DFT results

When Al3YIn2N6 [Cm] is calculated with GGA-PBEsol, the mean distance d_avg of the 4 nearest atoms from the Y site is 2.190 Å.
When Sr2BiTaO6 [Pmm2] is calculated with rev-vdW-DF2, the enthalpy of formation is -2.61 eV/atom.
We ran PBE+U on Mn3TeO6 [R-3] and found that its cell length a is 8.984 Å and its c-axis lattice parameter is 10.85 Å. Experimentally, it has a = 8.867, c = 10.673 Å (293 K, diffraction).
When Ge2Bi2Te5 [Cm] is calculated with PET-OMat-S (machine-learned potential), the enthalpy of formation is -0.11 eV/atom. Measurements on Ge2Bi2Te5 (P-3m1) find a formation enthalpy of -210 kJ/mol (powder, 298 K, EMF of concentration cells).
When Sn3CdO4 [Pmm2] is calculated with r2SCAN+D3(BJ), the cell length a is 3.744 Å, the b is 7.693 Å, the c-axis lattice parameter is 4.663 Å, the D_calc is 6.583 g/cm³ and the average distance from each atom to its closest neighbor is 2.169 Å.
When ordered Hf0.5Zr0.5SeTe [Pm] is calculated with r²SCAN, the DOS within ~0.2 eV of EF is 0.154 states/eV per atom.
When In4AlP2Sb3 [R3m] (+0.75% biaxial strain in the (0001) plane) is calculated with LDA, the total energy per atom referenced to zero strain is 1.102 meV per atom and the avg. in-plane stress (+ = tension) is 0.805 GPa.
When HfSnO4 [Pmmm] is calculated with GGA-PBEsol, the D_calc is 8.131 g/cm³, the average distance from each atom to its closest neighbor is 2.073 Å, the cell length a is 3.200 Å, the b is 6.784 Å, the c-axis lattice parameter is 6.796 Å and the mean distance d_avg of the 6 nearest atoms from the Sn site is 2.075 Å.